Calculated properties

r²SCAN predicts that TlSr2IrO6 (P-1) has a bulk modulus B0 of 130 GPa.

HSE06 predicts that CoTe₂O₅ (Pnma, No. 62) has a HSE06-calculated average altermagnetic (AM) splitting of opposite-spin bands of 0.0119 eV.

r²SCAN gives the (11-1) surface of Cu2Al2Te3S (C2) a γ_surf of 0.4 J/m^2.

r²SCAN predicts that CaLaNi (Pnma) has an atomic volume of 30 Å³/atom.

G0W0 with spin-orbit coupling gives Zn₅In₂Te₈ (P2, No. 3) a calculated electronic band gap of 1.8 eV.

the RPA on formation and cohesion (on r2SCAN's orbitals) predicts that Ti3IrO (Cmcm) (remark: from hcp Ti) has a formation energy E_f at the RPA level of -1.51 eV/atom.

r²SCAN predicts that TbFeO3 (Pnma) has a shear elastic modulus of 88 GPa and an E of 230 GPa.

ab initio molecular dynamics (r2SCAN, at a learned potential's melting point) gives BaZn (Pm3̄m, No. 221) a V_solid at the calculated melting point Tm (ab initio MD) of 35.17 Å³/atom.

revTPSS predicts that orthorhombic Co₂Si (remark: the magnetic order is undecided) has a max. atomic moment of 0.54 μ_B, a saturation magnetic polarisation Js of 0.28 T, an abs((N_↑ − N_↓)/(N_↑ + N_↓)) at EF of 9 % and a magnetic energy difference ΔE = E_other − EFM (lowest-energy other order) of 5 meV per magnetic atom.

r²SCAN predicts that Na₂ZnGeO₄ (Pc, No. 7) has an atomic volume of 13 Å³/atom. As measured, it has a volume of 13.26 Å³/atom (diffraction).

r2SCAN+rVV10 predicts that Cu₂HgGeSe₃S (Cm, No. 8) has an atomic volume of 22 Å³/atom.

r²SCAN predicts that benitoite-type BaSi₄O₉ has a bulk modulus B0 of 147 GPa.

r2SCAN+rVV10 predicts that Rb₂K₂OBr₂ (I4/mmm, No. 139) has a ρ of 3.13 g/cm3, an energy relative to competing phases of -6 meV per atom and a cohesive energy of the solid of 2.99 eV/atom.

r²SCAN predicts that Ho₂Fe₃Al (101̄7) (R3̄m, No. 166) has a vacuum work function of 3.4 eV.

r²SCAN predicts that HfZr₂Rh₃ (114) (Immm, No. 71) has a vacuum work function of 4.0 eV.

r²SCAN gives Ti3Zn (Pm-3m) a bulk modulus B0 of 108 GPa.

r2SCAN+rVV10 gives Ge₃SiTe₄ (Pm3̄m, No. 221) a magnetization M of 0.0 Bohr magnetons per atom.

r2SCAN+rVV10 predicts that GaAlSb2 (R3m) has a shear elastic modulus of 33 GPa and an E of 83.6 GPa.

HSE06 predicts that cubic Sr₃Al₂O₆ has a calculated electronic band gap of 5.7 eV. Measurements on it find a band gap of 6.3 eV.

r²SCAN predicts that Mg₂Rh₅BeB₂ (P4/mbm, No. 127) has a magnetization M of 0.0 Bohr magnetons per atom.

r²SCAN gives calcite-type BaCO₃ an E_form of -2.4 eV/atom. In experiments on BaCO3 (Pnma), the formation enthalpy is -1216 kJ/mol (298 K).

r²SCAN predicts that Y₄Al₂O₉ (P2₁/c, No. 14) has a bulk modulus B0 of 143 GPa.

r²SCAN predicts that Ca3P14 (P21/c) has an E_form of -0.5 eV/atom.

r²SCAN predicts that CeRuGe₅ (I4/mcm, No. 140) has a bulk modulus B0 of 95 GPa.

r²SCAN predicts that Pd₃Au₂Bi (P3̄m1, No. 164) has a magnetization M of 0.0 Bohr magnetons per atom.

r²SCAN gives AgMnF₆ (P1̄, No. 2) an E_form of -2.2 eV/atom.

r²SCAN predicts that NdFeRu (Imma, No. 74) has a shear elastic modulus of 32 GPa and an E of 89 GPa.

r2SCAN+DMFT at 600 K with U = 4 eV and a fixed double counting gives Fe3CoGa (Cm) (u: 4.0, double counting: fixed, bands: r2scan, kelvin: 600) a magnetic-ion share of the DMFT DOS at the gap edge where that share is smaller (0 if gapless or if a wide band sets the gap) of 0.00 %.

r²SCAN predicts that AgZn₂AlSe₄ (I4̄2m, No. 121) has a ρ of 5.10 g/cm3, an energy relative to competing phases of 10 meV per atom and a cohesive energy of the solid of 3.22 eV/atom.

r²SCAN predicts that antiperovskite Ca₃SbN has an E_form of -1.3 eV/atom.

r²SCAN gives the (100) surface of chalcopyrite CdSnP2 (I-42d) a γ_surf of 0.7 J/m^2.

r²SCAN gives MgMnN₂ (Pna2₁, No. 33) (treated as non-magnetic) a calculated electronic band gap of 0.0 eV.